DFT results

## trigonal strontium gallium hydride SrGa$_{2}$H$_{2}$ in P$\bar{3}$m1, #164
DFT (PBEsol) results
mass per unit volume: 5.057 g cm⁻³
average nearest-neighbor distance: 1.864 angstrom
unit-cell edge length a: 4.354 angstrom
c: 4.581 angstrom
average Sr-site bond length (6 nearest neighbors): 2.552 angstrom
measured: a = 4.393, c = 4.699 Å (diffraction)

## rhombohedral magnesium zinc tin oxide MgZnSn$_{2}$O$_{6}$ in R3, #146, +3.6% biaxial strain in the (0001) plane, other dimensions held
SevenNet-0 (machine-learned potential) results
E(ε) − E(0): 33.59 meV/atom
average in-plane normal stress (+ tensile, − compressive): 11.69 GPa

## tetragonal strontium hafnium titanium oxide Sr$_{3}$HfTi$_{2}$O$_{9}$ in P4/mmm, #123, +1% biaxial strain in the (100) plane
r2SCAN meta-GGA results
electron band mass: 0.68 m_0

## NaSbBr2Cl2 in Pm, +3% biaxial strain in the (100) plane
PET-MAD-S 1.6+D3(BJ) (machine-learned potential) results
cell volume per atom: 30.1 A^3/atom

## tetragonal silver selenide AgSe$_{3}$ in P4/mmm, #123
PBE+D4 results
electronic DOS in a window of about ±0.2 eV centered on the Fermi energy: 0.434 states/eV per atom
average v$_{F}$: 10.80 10⁵ m/s

## Ba2BiSbO6 in P4/mmm
DFT (PBEsol) results
electronic DOS in a window of about ±0.2 eV centered on the Fermi energy: 0.149 states/eV per atom

## hexagonal zirconium nickel silicide ZrNi$_{6}$Si$_{6}$ in P6/mmm, #191, -0.75% uniaxial strain along [0001]
r2SCAN meta-GGA results
unit-cell edge length a: 4.924 angstrom
c: 7.467 angstrom
mass per unit volume: 6.481 g cm⁻³
average nearest-neighbor distance: 2.357 angstrom
shortest Zr–X distance (X in the first shell): 2.573 angstrom
distance from zirconium to the furthest atom in its first coordination sphere: 3.094 angstrom

## cubic lead strontium hafnium oxide PbSrHf$_{2}$O$_{6}$ in Fm$\bar{3}$m, #225
DFT (PBEsol) results
E$_{form}$: -3.03 eV atom⁻¹

## TiWRu2 in P4/mmm
MS2 results
cell volume per atom: 14.3 A^3/atom

## tetragonal CSiO$_{4}$ in I4$_{1}$md, #109
DFT (PBEsol) results
cell volume per atom: 9.5 A^3/atom

## Cs3AlF6 in Fm-3m
SevenNet-0 (machine-learned potential) results
remark: without LO-TO splitting
highest phonon wavenumber at q = 0 (without LO–TO splitting): 530 cm⁻¹

## Se in Pm-3m, +3.6% biaxial strain in the (001) plane
DFT (PBEsol) results
cell volume per atom: 22.8 A^3/atom
measured: unstrained Se (P21/c): volume 30.13 Å³/atom (diffraction)

## monoclinic Ni$_{4}$GeSi$_{3}$ in Pm, #6
AM05 results
calculated E$_{gap}$: 0.00 eV

## trigonal Sn$_{3}$Se$_{4}$Te$_{2}$ in P$\bar{3}$m1, #164, +2% biaxial strain in the (0001) plane
r2SCAN meta-GGA results
remark: doubtful: the k-mesh, or the interpolation on it, may be too coarse
electronic DOS in a window of about ±0.2 eV centered on the Fermi energy: 0.216 states/eV per atom

## MgInNH2 in P-6m2
TPSS results
remark: doubtful: it includes the strain energy of another functional's geometry
E$_{form}$: 0.51 eV atom⁻¹

## monoclinic Cu$_{3}$PS$_{4}$ in Pm, #6, -0.8% biaxial strain in the (001) plane
DFT-LDA results
calculated E$_{gap}$: 0.00 eV

## trigonal ZnHgSTe in P3m1, #156
DFT (PBEsol) results
cell volume per atom: 26.5 A^3/atom

## trigonal lanthanum yttrium oxide LaYO$_{3}$ in P3m1, #156, -3.6% biaxial strain in the (0001) plane
GW (G0W0 from PBE) results
calculated E$_{gap}$: 5.84 eV

## tetragonal intermetallic Ni$_{2}$Au$_{3}$Al$_{3}$ in P4mm, #99
MACE-MPA-0 (machine-learned potential) results
cell volume per atom: 15.0 A^3/atom

## bct C in I4/mmm
DFT (PBE) results
cell volume per atom: 6.0 A^3/atom
measured: C (Fd-3m): volume 5.67 Å³/atom (diffraction)

## tetragonal AlSiGeNbO$_{8}$ in I$\bar{4}$m2, #119
DFT-LDA results
calculated lowest direct band-gap energy E$_{dir}$: 3.854 eV

## Cs2Mn3CoF12 in R-3m
PBE+U results
maximum spin magnetic moment on a single atom: 4.410 μ_B

## orthorhombic hafnium tin selenide HfSn$_{3}$Se$_{8}$ in Pmmm, #47
DFT (PBEsol) results
cell volume per atom: 25.2 A^3/atom

## tetragonal copper zinc scandium selenide CuZn$_{2}$ScSe$_{4}$ in I$\bar{4}$2m, #121, -3% biaxial strain in the (001) plane, other dimensions held
DFT (PBE) results
average nearest-neighbor distance: 2.427 angstrom
shortest Zn–X distance (X in the first shell): 2.436 angstrom
distance from zinc to the furthest atom in its first coordination sphere: 2.436 angstrom

## Ti2Pt2SiGe in P-4m2, -0.8% biaxial strain in the (001) plane
DFT (PBE) results
remark: doubtful
electron band mass: 0.51 m_0

## tetragonal zirconium sulfide ZrS$_{2}$ in P4$_{2}$/nmc, #137
WC results
remark: doubtful: it includes the strain energy of another functional's geometry
structural energy difference relative to the Fm$\bar{3}$m form: -56.53 meV/atom

## rhombohedral aluminum indium oxide AlIn$_{3}$O$_{6}$ in R$\bar{3}$, #148, R3 order with 12% unlike pairs
SevenNet-0 (machine-learned potential) results
cell volume per atom: 12.1 A^3/atom

## cubic copper tin oxide Cu$_{3}$Sn$_{4}$O$_{12}$ in Im$\bar{3}$, #204
DFT (PBEsol) results
net magnetization: 0.05 μ_B/atom

## orthorhombic Ti$_{2}$SiGe in Pmmm, #47, +0.5% biaxial strain in the (001) plane
DFT (PBE) results
distance from germanium to the furthest atom in its first coordination sphere: 2.918 angstrom
strain along the (001) plane normal: -0.790 %

## GaAl2N3 in Immm, -1% biaxial strain in the (001) plane
DFT (PBE) results
E(ε) − E(0): 3.474 meV/atom
average in-plane normal stress (+ tensile, − compressive): -6.184 GPa

## orthorhombic SbB$_{3}$N$_{4}$ in Pmm2, #25
SevenNet-0 (machine-learned potential) results
remark: doubtful: it includes the strain energy of another functional's geometry
E$_{form}$: -0.18 eV atom⁻¹

## tetragonal cobalt nickel cadmium carbide Co$_{3}$Ni$_{3}$Cd$_{2}$C$_{2}$ in P4mm, #99, +0.5% biaxial strain in the (110) plane
DFT (PBE) results
cell volume per atom: 11.4 A^3/atom